We ran r2SCAN+rVV10 on kesterite Ag2ZnGeS4 and found that its net moment is 0.0 μB/atom.

When RbK3(TeO3)2 in P-3, #147 is calculated with r2SCAN+rVV10, the net moment is 0.0 μB/atom.

We ran r2SCAN+rVV10 on La2ZnO4 in Pnma, #62 and found that its net moment is 0.0 μB/atom.

We ran r2SCAN+rVV10 on Cs2WO4 (cesium tungstate) in Pnma, #62 and found that its net moment is 0.0 μB/atom.

We ran r2SCAN+rVV10 on alpha-cobalt metavanadate in C2/m, #12 and found that its net moment is 0.0 μB/atom. Measurements on CoV2O6 (C2/m) find a saturation moment per atom of 0.5 μB (powder, in a saturating field, 2 K, SQUID-VSM).

We ran r2SCAN meta-GGA on Sm2Ru in Pnma, #62 (remark: 4f moments left out) and found that its net moment is 0.0 μB/atom.

We ran r2SCANh on AlSn7O16 in Immm, #71 (remark: the magnetic order is undecided) and found that its net moment is 0.0 μB/atom.

When Li3SmCl6 in R3 is calculated with r2SCAN+rVV10 (remark: 4f moments left out), the net moment is 0.0 μB/atom.

We ran r2SCAN meta-GGA on LiMgSn in F-43m, #216 and found that its net moment is 0.0 μB/atom.

When Hf4PdAg in P4/mmm, #123 is calculated with r2SCAN meta-GGA, the net moment is 0.0 μB/atom.

When α-ferric oxide in R-3c, #167 is calculated with r2SCAN+U, the net moment is 0.0 μB/atom. When Fe2O3 (R-3c) is measured, the saturation moment per atom is 0.002 μB (α (hematite), in a saturating field, along perpendicular to [111], weak ferromagnetic moment of canted antiferromagnet).

When MgAlAsTe in R3m, #160 is calculated with r2SCAN+rVV10, the net moment is 0.0 μB/atom.